{"compound": "tetragonal Al1 Mn1 Ru6", "space_group": "P4/mmm", "method": "PET-OMat-S (machine-learned potential)", "shear modulus (VRH average) [GPa]": 92.57, "E_Hill [GPa]": 244.9, "elastic stiffness constant C11 [GPa]": 321.9, "elastic stiffness constant C12 [GPa]": 184.9, "elastic stiffness constant C13 [GPa]": 187.3, "elastic stiffness constant C33 [GPa]": 311.6}
{"compound": "fluorite-type SnO2", "space_group": "Fm-3m", "system": "on the lattice of ZrO2", "measured": "unstrained SnO2 (P42/mnm): Young's modulus 262 GPa (single crystal, Voigt-Reuss-Hill average of ultrasonic elastic constants); unstrained SnO2 (cassiterite (rutile structure), P42/mnm): shear modulus 101.8 GPa (298 K, isotropic average)", "method": "vdW-DF-cx", "shear modulus (VRH average) [GPa]": 62.78, "E_Hill [GPa]": 172.4, "elastic stiffness constant C11 [GPa]": 519.5, "elastic stiffness constant C12 [GPa]": 79.01, "elastic stiffness constant C44 [GPa]": 17.16}
{"compound": "Ta4NbC5", "space_group": "C2/m", "method": "PET-OMAD-S (machine-learned potential)", "shear modulus (VRH average) [GPa]": 153.4, "E_Hill [GPa]": 393.5}
{"compound": "chalcopyrite CdSnP₂", "space_group": "I-42d", "system": "using the CdSnAs₂ cell parameters", "method": "DFT (PBEsol)", "shear modulus (VRH average) [GPa]": 27.86, "E_Hill [GPa]": 66.74, "elastic stiffness constant C11 [GPa]": 62.94, "elastic stiffness constant C12 [GPa]": 23.17, "elastic stiffness constant C13 [GPa]": 24.13, "elastic stiffness constant C33 [GPa]": 62.65}